{"compound": "ScTaS6", "space_group": "Pm", "system": "sheet, 1 layer", "method": "rev-vdW-DF2", "remark": "doubtful", "vacuum work function [eV]": 4.60}
{"compound": "orthorhombic Ge1 Si1 W1", "space_group": "Pmmn", "system": "(010) surface, slab thickness = 16.1 Å", "method": "revPBE", "vacuum work function [eV]": 4.32}
{"compound": "Nb2CAs MAX phase", "space_group": "P63/mmc", "system": "neutral H interstitial, 32-atom cell, from the pure elements", "method": "GGA-PBEsol", "ΔEf [eV]": 1.11}
{"compound": "cubic Al1 N4 Sc3", "space_group": "Pm-3m", "method": "revTPSS", "remark": "doubtful: it includes the strain energy of another functional's geometry", "formation energy referenced to the Fm-3m phases of ScN and AlN [meV/atom]": 136.9}
{"compound": "monoclinic Al1 Se1", "space_group": "C2/m", "system": "atomically thin sheet, number of layers: 4", "method": "HSE06@PBE", "computed band gap [eV]": 2.01}
{"compound": "Lu2Zn17", "space_group": "R-3m", "method": "AM05", "formation energy per atom [eV per atom]": -0.24}
{"compound": "alpha-Ti", "space_group": "P63/mmc", "system": "(0001) surface, 4.6 Å film", "method": "PET-OMAD-S (machine-learned potential)", "surface formation energy [J/m2]": 1.77, "experiment": "Ti (P63/mmc): mean surface energy = 1.7 J/m²"}
{"compound": "Hf2InC MAX phase", "system": "Si dopant on a C site (Si_C), substitution level 1/8", "method": "DFT-LDA", "N(E) within ~0.4 eV of EF [states/eV per atom]": 0.317}
{"compound": "SiGe5N8", "space_group": "I-4", "system": "neutral O interstitial, 28-atom cell, from the pure elements", "method": "GGA-PBEsol", "remark": "doubtful: it includes the strain energy of another functional's geometry", "ΔEf [eV]": 1.20}
{"compound": "trigonal Ge3 Ni2", "space_group": "P-3m1", "system": "(10-10) surface, slab thickness = 3.5 Å", "method": "WC", "remark": "doubtful: it includes the strain energy of another functional's geometry", "surface formation energy [J/m2]": 1.49}
{"compound": "cubic Nb1 Ni1 Si1", "space_group": "F-43m", "system": "(110) surface, slab thickness = 5.9 Å", "method": "GGA-PBE", "vacuum work function [eV]": 4.59}
{"compound": "trigonal Cu1 In1 S1 Se1", "space_group": "P3m1", "system": "Zr dopant on an In site (Zr_In), substitution level 1/9", "method": "SevenNet-0 (machine-learned potential)", "substitution energy E_sub [eV]": -1.42}
{"compound": "LuNi2B2C", "space_group": "I4/mmm", "system": "N substituting for B, 25% N", "method": "MS2", "remark": "doubtful: the average over energy may be far from the value at the Fermi level itself, and can even change the other way", "N(E) within ~0.4 eV of EF [states/eV per atom]": 0.405}
{"compound": "orthorhombic Mo1 N2 Ti3", "space_group": "Imm2", "system": "in-plane biaxial strain of -3%, (001)-oriented, i.e. {001} in the tetragonal setting", "method": "r2SCAN meta-GGA", "N(E) within ~0.4 eV of EF [states/eV per atom]": 0.615}
{"compound": "1T-TaS2", "space_group": "P-3m1", "system": "sheet, 1 layer", "method": "r²SCAN+D3(BJ)", "cleaving energy [J/m2]": 0.46}
{"compound": "Ta2GaC MAX phase", "space_group": "P63/mmc", "method": "WC", "N(E) within ~0.4 eV of EF [states/eV per atom]": 0.345}
{"compound": "BaIn2SiGe", "space_group": "I4mm", "system": "neutral Ge vacancy, 25-atom cell, from the pure elements", "method": "PW91", "remark": "doubtful: it includes the strain energy of another functional's geometry", "ΔEf [eV]": -0.08}
{"compound": "W3GeSi5", "space_group": "Fmm2", "method": "GGA-PBEsol", "N(E) within ~0.4 eV of EF [states/eV per atom]": 0.152}
{"compound": "S2 W1", "system": "atomically thin sheet", "method": "GGA-PBEsol", "computed widest gap in the density of states around EF [eV]": 1.940, "computed energy of the lowest unoccupied state relative to the highest occupied state [eV]": 1.940}
{"compound": "monoclinic Br4 In1 Rb1", "space_group": "P21/c", "system": "(010) surface, slab thickness = 7.2 Å", "method": "GGA-PBEsol", "surface formation energy [J/m2]": 0.03}
{"compound": "tetragonal O3 Sr1 Ti1", "space_group": "P4mm", "method": "SevenNet-0 (machine-learned potential)", "atomic volume [Å³ per atom]": 12.4, "experiment": "O3 Sr1 Ti1 (Pm-3m): volume = 11.91 Å³/atom (diffraction)"}
{"compound": "trigonal Al1 As2 In1", "space_group": "P-3m1", "method": "PBEsol+D3(BJ)", "N(E) within ~0.2 eV of EF [states/eV per atom]": 0.380, "⟨vF⟩ [10⁵ m/s]": 6.529}
{"compound": "orthorhombic Mo1 O1 S1", "space_group": "Cmmm", "system": "(100) surface, slab thickness = 10.4 Å", "method": "GGA-PBE", "surface formation energy [J/m2]": 0.48}
{"compound": "monoclinic Al1 As2 Ga1", "space_group": "Cm", "system": "(010) surface, slab thickness = 8.0 Å", "method": "GGA-PBEsol", "surface formation energy [J/m2]": 0.74}